Computed values

formula, symmetry, system, method, remark, result, measured
tetragonal TlAlBi2, No. 123, -, PET-OMAD-S (machine-learned potential), -, elastic constant C44 15.43 GPa; Poisson's ratio (Hill average) 0.386; longitudinal speed of sound in a polycrystal 2.599 km/s; transverse speed of sound in a polycrystal 1.121 km/s; elastic Debye temperature 125.1 K, -
rhombohedral Al2SeS, No. 160, -, PET-OMAD-S+D3(BJ) (machine-learned potential), -, elastic constant C44 14.82 GPa, -
In2GaAlSe6, R3, -, SevenNet-l3i5 (machine-learned potential), -, elastic constant C44 6.75 GPa; Poisson's ratio (Hill average) 0.404; longitudinal speed of sound in a polycrystal 3.732 km/s; transverse speed of sound in a polycrystal 1.498 km/s; elastic Debye temperature 174.6 K, -
WSeO6, P4/mmm, -, PET-OMat-S (machine-learned potential), -, elastic constant C44 74.95 GPa, -
tetragonal Mg2SnSiN4, No. 82, -, PET-OMat-S+D3(BJ) (machine-learned potential), -, elastic constant C44 120.8 GPa, -
Ba2SnZrO6, P4/mmm, -, rigid-ion Morse (force field), -, elastic constant C44 89.48 GPa; Poisson's ratio (Hill average) 0.252; longitudinal speed of sound in a polycrystal 6.691 km/s; transverse speed of sound in a polycrystal 3.851 km/s; elastic Debye temperature 523.0 K, -
SiGe, R-3m, -, PET-OMAD-S (machine-learned potential), -, elastic constant C44 39.13 GPa, -
InGaPAs, R3m, -, PET-OMat-S (machine-learned potential), -, elastic constant C44 30.06 GPa, -
tetragonal ScCoBC, No. 99, -, MACE-MPA-0 (machine-learned potential), -, elastic constant C44 17.08 GPa, -
cubic CsPbCl3, Pm-3m, -, DFT-PBEsol, -, elastic constant C44 4.72 GPa; Poisson's ratio (Hill average) 0.324; longitudinal speed of sound in a polycrystal 3.029 km/s; transverse speed of sound in a polycrystal 1.548 km/s; elastic Debye temperature 157.2 K, "C44 5.04 GPa (by ultrasound), Poisson's ratio 0.373 (cubic perovskite, 323 K, Hill average of single-crystal constants, pulse ultrasonic elastic constants), longitudinal speed of sound 2.594 km/s (cubic perovskite, single crystal, 323 K, isotropic Hill average from single-crystal elastic constants, ultrasonic pulse), transverse speed of sound 1.166 km/s (cubic perovskite, single crystal, 323 K, isotropic Hill average from single-crystal elastic constants, ultrasonic pulse), Debye temperature 119 K (cubic perovskite, 323 K, from elastic constants, from Hill average velocities, pulse ultrasonic elastic constants)"
trigonal HgZnSe2, No. 156, -, PET-OMat-S (machine-learned potential), -, elastic constant C44 17.05 GPa; Poisson's ratio (Hill average) 0.327; longitudinal speed of sound in a polycrystal 3.334 km/s; transverse speed of sound in a polycrystal 1.692 km/s; elastic Debye temperature 188.0 K, -
rhombohedral TiSn3S7Te, No. 160, -, PET-MAD-S 1.6 (machine-learned potential), -, elastic constant C44 26.65 GPa, -
tetragonal Ta4CN2, No. 139, -, PET-MAD-S 1.6 (machine-learned potential), -, elastic constant C44 76.09 GPa; Poisson's ratio (Hill average) 0.308; longitudinal speed of sound in a polycrystal 5.078 km/s; transverse speed of sound in a polycrystal 2.675 km/s; elastic Debye temperature 388.7 K, -
Sc, Im-3m, -, DFT-PBE, -, elastic constant C44 32.03 GPa; Poisson's ratio (Hill average) 0.412, "Sc (P63/mmc): Poisson's ratio 0.279 (polycrystal, 295 K)"
trigonal In2AlSb3, No. 156, -, DFT-PBEsol, -, elastic constant C44 20.35 GPa; Poisson's ratio (Hill average) 0.287; Vickers hardness (empirical estimate) 3.465 GPa; longitudinal speed of sound in a polycrystal 3.823 km/s; transverse speed of sound in a polycrystal 2.090 km/s; elastic Debye temperature 216.8 K, -
face-centered cubic Au, -, -, DFT (LDA), -, elastic constant C44 36.95 GPa; Poisson's ratio (Hill average) 0.439; longitudinal speed of sound in a polycrystal 3.396 km/s; transverse speed of sound in a polycrystal 1.124 km/s; elastic Debye temperature 149.1 K, "C44 42 GPa (cubic, single crystal, 296.5 K), Poisson's ratio 0.42 (fcc), longitudinal speed of sound 3.24 km/s (polycrystal, 295 K), transverse speed of sound 1.2 km/s (approximate), Debye temperature 162 K (calorimetric, limit T to 0 K)"
Ba2TiTaO6, P4/mmm, -, MACE-MPA-0 (machine-learned potential), -, elastic constant C44 88.73 GPa; Poisson's ratio (Hill average) 0.251; longitudinal speed of sound in a polycrystal 6.017 km/s; transverse speed of sound in a polycrystal 3.468 km/s; elastic Debye temperature 477.8 K, -
hexagonal W2BSi, No. 187, fixed W2CSi cell, PET-MAD-S 1.6 (machine-learned potential), -, elastic constant C44 223.9 GPa; Poisson's ratio (Hill average) 0.274; longitudinal speed of sound in a polycrystal 5.989 km/s; transverse speed of sound in a polycrystal 3.340 km/s; elastic Debye temperature 477.1 K, -
rhombohedral PbSi6C7, No. 160, -, MACE-MPA-0 (machine-learned potential), -, elastic constant C44 106.2 GPa; Poisson's ratio (Hill average) 0.248; longitudinal speed of sound in a polycrystal 8.960 km/s; transverse speed of sound in a polycrystal 5.185 km/s; elastic Debye temperature 755.3 K, -
rhombohedral In4AlP5, No. 160, -, GFN1-xTB (tight binding), -, elastic constant C44 23.78 GPa, -
Rh, Fm-3m, -, DFT (LDA), -, elastic constant C44 223.2 GPa; Poisson's ratio (Hill average) 0.258; longitudinal speed of sound in a polycrystal 6.612 km/s; transverse speed of sound in a polycrystal 3.778 km/s; elastic Debye temperature 528.1 K, "C44 184 GPa (single crystal), Poisson's ratio 0.26 (fcc), longitudinal speed of sound 6.194 km/s (298 K), transverse speed of sound 3.47 km/s, Debye temperature 480 K (fcc)"
hexagonal MgZnSe2, No. 186, -, PET-MAD-S 1.6 (machine-learned potential), -, elastic constant C44 18.21 GPa, -
ZrTiC2, P4/mmm, -, PET-OMAD-S (machine-learned potential), -, elastic constant C44 115.5 GPa; Poisson's ratio (Hill average) 0.233; longitudinal speed of sound in a polycrystal 8.379 km/s; transverse speed of sound in a polycrystal 4.943 km/s; elastic Debye temperature 724.3 K, -
HgCdS2, P3m1, -, DFT (LDA), -, elastic constant C44 13.41 GPa, -
cubic CuPtSb, No. 216, -, DFT (r2SCAN), -, elastic constant C44 15.75 GPa; Poisson's ratio (Hill average) 0.468; longitudinal speed of sound in a polycrystal 3.607 km/s; transverse speed of sound in a polycrystal 0.880 km/s; elastic Debye temperature 112.5 K, -
tetragonal PbSiS4, No. 82, -, PET-OMat-S (machine-learned potential), doubtful: it relaxed to a cell whose proportions differ from the given one's by over 8%, elastic constant C44 11.53 GPa, -
Pb2ZrTiO6, P4/mmm, -, SevenNet-0 (machine-learned potential), -, elastic constant C44 65.61 GPa, -
rhombohedral La2CoNiTe6, No. 148, -, MACE-MPA-0 (machine-learned potential), -, elastic constant C44 17.30 GPa, -
tetragonal BaCaGe2O6, No. 123, -, rigid-ion Morse (force field), -, elastic constant C44 149.4 GPa, -
cubic Al4As3P, No. 215, -, DFT-PBE, -, elastic constant C44 53.06 GPa; Poisson's ratio (Hill average) 0.256; Vickers hardness (empirical estimate) 6.244 GPa; longitudinal speed of sound in a polycrystal 6.184 km/s; transverse speed of sound in a polycrystal 3.541 km/s; elastic Debye temperature 412.5 K, -
B2 MgAg, No. 221, -, DFT-PBE, -, "elastic constant C44 48.86 GPa; Drude plasma energy (mean over directions) 8.415 eV; resistivity times mean free path, ρλ (mean over directions) 9.275 10⁻¹⁶ Ω m²; Poisson's ratio (Hill average) 0.305; longitudinal speed of sound in a polycrystal 4.157 km/s; transverse speed of sound in a polycrystal 2.202 km/s", "C44 47.55 GPa (beta', single crystal, 300 K)"
trigonal AuCuSn2, No. 164, -, PET-OMAD-S (machine-learned potential), -, elastic constant C44 36.49 GPa; Poisson's ratio (Hill average) 0.350; longitudinal speed of sound in a polycrystal 3.468 km/s; transverse speed of sound in a polycrystal 1.664 km/s; elastic Debye temperature 204.2 K, -